First-principles data

NiAs-type ScTe, +3% uniaxial strain along [11-20], other dimensions held / r²SCAN (remark: without LO-TO splitting) / highest optical phonon frequency at Γ: 203 cm-1
monoclinic AgBrCl in P2_1/m, +1% uniaxial strain along [010] / rVV10 (remark: without LO-TO splitting) / highest optical phonon frequency at Γ: 222 cm-1
AgAlS2 in P3m1, -0.8% biaxial strain in the (11-20) plane / GGA-PBEsol / calculated lowest direct band-gap energy E_dir: 1.949 eV; vs measured: unstrained AgAlS2 (chalcopyrite, I-42d): band gap = 3.13 eV
trigonal Ta3Zr3CN2 in P3m1, on the lattice of Ta3Nb3CN2 / HSE / DOS near E_F (about ±0.2 eV): 0.377 states/eV per atom
cubic BaSrNb2O6 in Fm-3m / MACE-MPA-0 (machine-learned potential) / mean atomic volume: 14 Å3/atom
LaYSnSe in R3m / PET-MAD-S 1.6 (machine-learned potential) / bulk modulus B: 58 GPa
tetragonal Ti4SiGe3Te4 in I-42m / HSE (remark: doubtful: it includes the strain energy of another functional's geometry) / formation energy from the elements: -0.6 eV/atom
WO2 in Fm-3m / PET-OMat-S (machine-learned potential) (remark: without LO-TO splitting) / highest optical phonon frequency at Γ: 581 cm-1
rhombohedral PtZrF6 in R-3 / GGA-PBEsol / formation energy from the elements: -2.4 eV/atom
orthorhombic Zn3TeS2 in I2_12_12_1 / PET-OMat-S (machine-learned potential) / formation energy from the elements: -0.5 eV/atom
tetragonal NaLiGa2Te4 in I-4 / HSE / mean atomic volume: 32 Å3/atom
ZrTeHBr in R3m / r2SCAN+D3(BJ)-ATM+SOC / mean atomic volume: 21 Å3/atom
GaAl4As2N3 in C2 / mTASK / electron band mass: 0.32 m₀
tetragonal ZrAu2 in I4/mmm / r²SCAN / mean atomic volume: 19 Å3/atom
RbClF2 in C2/m / GGA-PBEsol (remark: without LO-TO splitting) / highest optical phonon frequency at Γ: 459 cm-1
orthorhombic MgPd2Sb in Immm / LDA (VWN) / DOS near E_F (about ±0.4 eV): 0.324 states/eV per atom
rhombohedral Sr2PtSe in R-3m / GGA-PBEsol / lowest Γ-point phonon frequency excluding acoustic modes (imaginary reported as negative): 80.16 cm-1
rhombohedral ZnCrF6 in R-3, -2.4% uniaxial strain along [0001] / r²SCAN / mean atomic volume: 12 Å3/atom
cubic TiIrCoAl in F-43m / r2SCAN+rVV10 / DOS near E_F (about ±0.2 eV): 0.268 states/eV per atom / mean magnitude of the group velocity on the Fermi surface: 4.598 10⁵ m/s / degree of spin polarisation around E_F: 99.91 % / largest local spin magnetic moment μ_spin: 1.279 μB
cubic Cu3Sn in Pm-3m / rev-vdW-DF2 / calculated band gap: 0.0 eV; vs measured: Cu3Sn (Cmcm): band gap = 0 eV (metallic, no gap)
CdO in Fm-3m / GGA-PBEsol / DOS near E_F (about ±0.4 eV): 0.290 states/eV per atom
cubic AlIn3S4 in Pm-3m / HSE / lowest Γ-point phonon frequency excluding acoustic modes (imaginary reported as negative): -127.4 cm-1
orthorhombic NbRuPtPd in Pmmm / HSE / calculated band gap: 0.0 eV
beta-MoB in Cmcm, +3.6% biaxial strain in the (100) plane / revTPSS / mean atomic volume: 11 Å3/atom; vs measured: unstrained MoB (I41/amd): volume = 10.23 Å³/atom (diffraction)